Computed values

## Ca2Zn2SiGe [P-6m2], (11-20) surface, 4.2 Å film
r2SCAN+D3(BJ) results
E_vac − E_VBM: 3.24 eV

## Cu2HgSiS3Se [Cm], (010) surface, 3.9 Å film
PBEsol results
E_vac − E_VBM: 5.72 eV

## Sr4HgPb2 [R-3m], (11-20) surface, 8.5 Å film
PBEsol results
E_vac − E_VBM: 3.10 eV

## CaCuBi, (110) surface slab, thickness ≈ 9 Å, Mg substituted for the outermost Ca
PBEsol+D3(BJ) results
E_vac − E_VBM: 3.95 eV

## bismuth orthoniobate (BiNbO₄) [I4₁/a], (001) face, thickness t = 8.4 Å
r2SCAN+rVV10 results
E_vac − E_VBM: 7.20 eV

## orthorhombic diantimony triselenide [Pnma], two-dimensional crystal, 2 layers thick
rev-vdW-DF2 results
E_vac − E_VBM: 5.21 eV
expt.: Sb2Se3 (orthorhombic, Pbnm setting, Pnma): ionisation energy = 5.13 eV ((100) face, XPS valence band edge and secondary electron cut-off)

## SrLaAuSTe2 [Cmcm], (010) surface, 14.4 Å film
HSE06 results
E_vac − E_VBM: 4.04 eV

## ordered W₀.₄Mo₀.₆S₁.₈Se₀.₂, neutral Se-on-S antisite defect (Se_S) (site 1 of 9) in a sheet, supercell of 30 atoms
HISS results
remark: doubtful
E_vac − E_VBM: 6.18 eV

## Ge₆SnSe₈, As replacing Se (As_Se) (site 4 of 4) in a sheet, 1/16 substitution
r2SCAN results
E_vac − E_VBM: 5.31 eV

## CoAlCl₆ [C2], two-dimensional crystal, 2 layers thick
rVV10 results
E_vac − E_VBM: 7.04 eV

## SrCaMgP₂, (110) surface slab, slab thickness of about 8 Å, indexed in the ordered cell, Ca atoms nearest the surface replaced with Ba
HISS results
E_vac − E_VBM: 2.70 eV

## magnesium telluride (MgTe) [P4₂/mnm], (100) face, thickness t = 7.8 Å
PBEsol results
E_vac − E_VBM: 5.87 eV